First-principles data

HfZrNi2Si4 in Pm, +3% biaxial strain in the (001) plane, other dimensions held; DFT (LDA); average nearest-neighbor distance ⟨d_NN⟩ 2.466 Å; shortest Ni–neighbor distance in the first coordination shell 2.363 Å; distance from Ni to its farthest first-shell neighbor 2.798 Å
rock-salt TmAs in Fm-3m; r2SCAN+D4; magnetic moment per atom 0.9 μ_B/atom
germanium monoselenide (GeSe), atomically thin sheet, isotropic in-plane strain of +0.5%; PBE+D3 (remark: doubtful); ionization energy 5.2 eV
CdCrO3 in Pnma; DFT-r2SCAN; magnetic moment per atom 0.4 μ_B/atom
TaSTe in P-6m2; r2SCAN+rVV10; formation enthalpy -0.8 eV/atom
L12 MgAg3; SCAN; volume 17 Å³ per atom [experimental value: volume 17.34 Å³/atom (diffraction)]
Zn4WO7 in F-43m; DFT (LDA) (remark: doubtful); crystallographic density D_x 6.117 g/cm^3; cell length a 8.459 Å; ⟨d_NN⟩ (W site, 6-fold coordination) 1.931 Å
HZO (HfZrO4) in P-4m2, +1.6% (001) biaxial strain; DFT-PBEsol (remark: without LO-TO splitting); highest-frequency Γ mode without LO–TO splitting 642 1/cm
BaCaTi2O6 in Fm-3m, at the lattice parameters of BaSrTi2O6; DFT (LDA); calculated minimum direct band gap 1.794 eV
Sr2HfZrO6 in I4/m, +0.8% (001) biaxial strain; DFT-r2SCAN; calculated band-gap energy 4.4 eV
TiVSi in R3m; DFT-PBEsol; formation enthalpy -0.1 eV/atom
Sn2Ge3Se5 in C2/m; DFT-PBEsol; ⟨d_NN⟩ (Se site, 6-fold coordination) 2.863 Å
KYAg8 in C2/m, -3% (001) biaxial strain; DFT-PBE; volume 23 Å³ per atom
Li2TaPO6 in R-3; rSCAN; orientationally averaged effective hole mass (harmonic average) 2.613 mₑ
niobium disulphide (NbS2) in P-3m1, +3% (0001) biaxial strain; GFN1-xTB (tight binding); volume 16 Å³ per atom
InBP2 in P-4m2; DFT-PBE; wavenumber of the lowest-lying optical phonon at the Brillouin zone centre (negative if imaginary) 114.8 1/cm
tetragonal Mn3Ga; DFT-r2SCAN (remark: doubtful: it includes the strain energy of another functional's geometry); formation enthalpy -0.2 eV/atom
TaNbSe8 in P422; DFT-PBE (remark: without LO-TO splitting); highest-frequency Γ mode without LO–TO splitting 253 1/cm
Fe2Co3Ni3 in Pmc2_1; DFT (LDA); DOS near E_F (about ±0.4 eV) 1.014 states/eV per atom; spin polarization near the Fermi level -30.48 %; largest local magnetic moment (spin contribution) 2.632 μB
SnTiC2 in R-3m; DFT (LDA); formation enthalpy 0.5 eV/atom
CaPb3I8, sheet, +1.5% biaxial strain in its plane; r2SCAN+rVV10 (remark: without LO-TO splitting); highest-frequency Γ mode without LO–TO splitting 174 1/cm
Ga3Al3As5Sb in P3m1; DFT-PBE; formation enthalpy -0.3 eV/atom
CdIn in P-6m2; DFT-PBE; cell length a 3.281 Å; c lattice constant 5.508 Å; crystallographic density D_x 7.349 g/cm^3; average nearest-neighbor distance ⟨d_NN⟩ 3.281 Å
Y2GeSiO7 in Pm, -2% (001) biaxial strain; DFT-PBE; volume 13 Å³ per atom